DFT results

r2SCAN+rVV10 run on cubic Cs2MnPdF6 (space group Fm-3m, no. 225) finished: average volume per atom = 16.0 Å^3/atom
r2SCAN run on brownmillerite-type Sr2MnGaO5 finished: average volume per atom = 13.3 Å^3/atom [measured: volume = 13.32 Å³/atom (diffraction)]
r2SCAN+rVV10 run on tetragonal Nd2MoO6 (space group I4_1/acd, no. 142) finished: average volume per atom = 14.1 Å^3/atom
PBE run on Cs2Fe2WO7 (space group C2) finished: average volume per atom = 21.4 Å^3/atom
r2SCAN run on tetragonal YNi8BeSi4 (space group I4/mcm, no. 140) finished: average volume per atom = 11.7 Å^3/atom
PBE run on monoclinic calcium bromide iodide (CaIBr) (space group P2_1/c, no. 14) finished: average volume per atom = 43.5 Å^3/atom
r2SCAN run on hexagonal Y3Au2HgIn3 (space group P-62m, no. 189) finished: average volume per atom = 23.4 Å^3/atom
r2SCAN+U run on BaFe(SO4)2 (space group P-1) finished: average volume per atom = 13.7 Å^3/atom
r2SCAN+rVV10 run on tetragonal Cs2TiI2Br4 (space group I4/mmm, no. 139) finished: average volume per atom = 36.2 Å^3/atom
r2SCAN run on trigonal ordered Ba0.5Ca0.5Fe2O4 (space group P-31m, no. 162) finished: average volume per atom = 13.8 Å^3/atom [measured: volume = 13.93 Å³/atom (diffraction)]
r2SCAN+rVV10 run on Cs4TeCl2 (space group P4/mmm) finished: average volume per atom = 43.9 Å^3/atom
HSE06 run on MnCr4VS8 (space group P2/m) finished: average volume per atom = 17.5 Å^3/atom
r2SCAN run on VFeP (space group Pnma), no spin finished: average volume per atom = 11.2 Å^3/atom
r2SCAN run on hexagonal Ba3Ni4O12 (space group P-6m2, no. 187) finished: average volume per atom = 13.9 Å^3/atom
r2SCAN run on CaNi3Pt2 (space group P6/mmm) finished: average volume per atom = 15.4 Å^3/atom
r2SCAN run on hexagonal Th3FeSb5 (space group P6_3/mcm, no. 193) finished: average volume per atom = 26.8 Å^3/atom
r2SCAN run on orthorhombic strontium thorate (SrThO3) (space group Pnma, no. 62) finished: average volume per atom = 17.0 Å^3/atom
r2SCAN+rVV10 run on tetragonal Tl2Cd3Se4 (space group P-4m2, no. 115) finished: average volume per atom = 28.7 Å^3/atom
r2SCAN run on orthorhombic CoZnAl (space group Fdd2, no. 43) finished: average volume per atom = 12.4 Å^3/atom
r2SCAN+U run on monoclinic ordered Na0.75Li1.25FeO3 (space group C2, no. 5) finished: average volume per atom = 9.4 Å^3/atom
r2SCAN+rVV10 run on orthorhombic Sb2Se2S (space group Pnma, no. 62) finished: average volume per atom = 27.0 Å^3/atom
r2SCAN+rVV10 run on rhombohedral Rb2AgInBr6 (space group R-3, no. 148) finished: average volume per atom = 32.4 Å^3/atom
PBE run on huntite-type cerium scandium borate finished: average volume per atom = 11.3 Å^3/atom [measured: volume = 11.03 Å³/atom (diffraction)]
r2SCAN run on trigonal PrAlSi2 (space group P-3m1, no. 164) finished: average volume per atom = 21.2 Å^3/atom